Crystal & Symmetry & Case & Theory & Remark & Result & lab value \\
\hline
orthorhombic NiGe(010) surface & Pnma & slab thickness = 5.1 Å & DFT (LDA) & - & DOS within ~0.4 eV of EF 0.527 states/eV per atom & - \\
monoclinic Ge2Si3C3Sn2 & Cm & neutral Si vacancy defect (site 3 of 3), relative to the pure elements, supercell of 30 atoms & MACE-MPA-0 (machine-learned potential) & - & E_form 0.5 eV & - \\
HfS2 & P63mc & neutral H interstitial, 24-atom cell, Hf-rich & PET-OMat-S (machine-learned potential) & doubtful: it includes the strain energy of another functional's geometry & E_form 0.7 eV & - \\
NaCl-type LiH & - & - & PET-OMAD-S (machine-learned potential) & - & average volume per atom 8 Å^3/atom & volume = 8.16 Å³/atom (diffraction) \\
MoSeTe & P63mc & Cr substituting for Mo, 12.5% Cr & rev-vdW-DF2 & doubtful & a-axis lattice constant 3.411 Å; c 13.46 Å; average bond length at the dopant site (6 nearest neighbors) 2.565 Å; relative change in volume per atom -0.791 % & - \\
GeAsSe & - & neutral As vacancy in a sheet, 24-atom cell & DFT-r2SCAN & doubtful & WF 4.7 eV & - \\
orthorhombic MoWNb(010) surface & Fmm2 & slab thickness = 11.3 Å & PET-OMat-S (machine-learned potential) & - & surface energy per unit area 2.7 J/m² & - \\
tetragonal In2ZnS4 & I41/amd & Li-on-Zn substitution, sublattice concentration 1/4 & DFT-PBE & doubtful: it includes the strain energy of another functional's geometry & energy of substitution 0.0 eV & - \\
monoclinic Si2Te3S & C2 & - & SevenNet-l3i5 (machine-learned potential) & - & transverse wave speed cT in a polycrystalline solid 1.576 km/s; Debye characteristic temperature from elastic data 162.4 K & - \\
trigonal CrZrHfN3 & P3m1 & neutral Cr-on-Zr antisite defect, 36 atoms per supercell & DFT-PBE & - & mean outward relaxation of the nearest neighbours around the defect -0.082 Å; maximum change in position of a host atom 0.136 Å & - \\
fcc Ir(001) surface & - & slab thickness = 3.8 Å & DFT-PBEsol & - & WF 5.8 eV & work function = 5.67 eV (fcc, single crystal, (001) face) \\
tetragonal Cu2LaSi2(100) surface & I4/mmm & slab thickness = 4.2 Å & DFT-r2SCAN & - & WF 3.7 eV & - \\